Simulation summary

Formula  Symmetry  Case  Theory  Compression modulus [GPa]  experiment
ordered In0.5Al0.5N  P3m1, trigonal  -  PBEsol  162  -
TaTi2Co8Ni  Pmm2, orthorhombic  -  MACE-MPA-0 (machine-learned potential)  206  -
ordered Hg0.5Zn0.5S  P63mc, hexagonal  -  PBE+D3(BJ)  64  -
Cd2PbP2  P-4m2  on the lattice of Mg2PbP2  PBE  76  -
Ga3P2Sb  I-4m2, tetragonal  in the Ga3As2Sb lattice  PET-OMAD-S (machine-learned potential)  44  -
wurtzite BP  -  -  r²SCAN+D3(BJ)  173  BP (zinc blende, F-43m): bulk modulus = 174 GPa (powder, 300 K, XRD in diamond anvil cell)
ordered Ta0.4Nb0.6C  R-3m, rhombohedral  -  PET-MAD-S 1.6 (machine-learned potential)  236  -
Sr2HfPbO6  P4/mmm, tetragonal  at 6 GPa  PET-OMat-S (machine-learned potential)  163  -
GaVC2  Cm, monoclinic  -  PET-OMAD-S (machine-learned potential)  170  -
ordered Al0.5In0.5GaO3  Cm, monoclinic  -  MACE-MPA-0 (machine-learned potential)  98  -
zinc blende CdTe  F-43m, cubic  -  r²SCAN+D4  42  bulk modulus = 43.7 GPa
KTlI2  P-3m1, trigonal  -  SevenNet-l3i5 (machine-learned potential)  13  -
wurtzite GaP  P63mc, hexagonal  -  BLYP+D3  71  GaP (F-43m): bulk modulus = 89.8 GPa (adiabatic, ultrasonic)
WSn2  P6422, hexagonal  -  PBE  130  -
MgSiAs2  Pna21, orthorhombic  -  MACE-MPA-0 (machine-learned potential)  66  -
CuIr  P4/mmm, tetragonal  -  PBEsol  260  -